1. ReAlSi in P4/nmm: PET-OMAD-S (machine-learned potential) volume 13 Å³/atom
2. rock-salt PbSe: HISS calculated band gap 0.9 eV; vs expt.: band gap = 0.27 eV (approximate)
3. TaNbMn2Fe2 in Imm2, 1 + 1 superlattice: PET-OMat-S (machine-learned potential) formation energy -0.2 eV/atom
4. tetragonal ZrAl3: PET-OMat-S (machine-learned potential) formation energy -0.5 eV/atom; vs expt.: formation enthalpy = -206.4 kJ/mol (D023 tetragonal (tI16), 298 K, solution calorimetry in liquid Al)
5. WAs in Pnma: MS-PBEl formation energy 0.0 eV/atom
6. CuCNSe in R3m: RS-DDH calculated band gap 3.6 eV
7. Bi2Se2ICl in P3m1, 2 + 2 superlattice: optPBE-vdW formation energy -0.7 eV/atom
8. BaLaLuO2 in Pmmn, 2/2 superlattice: BLYP density of states within about 0.4 eV of the Fermi level 0.816 states/eV per atom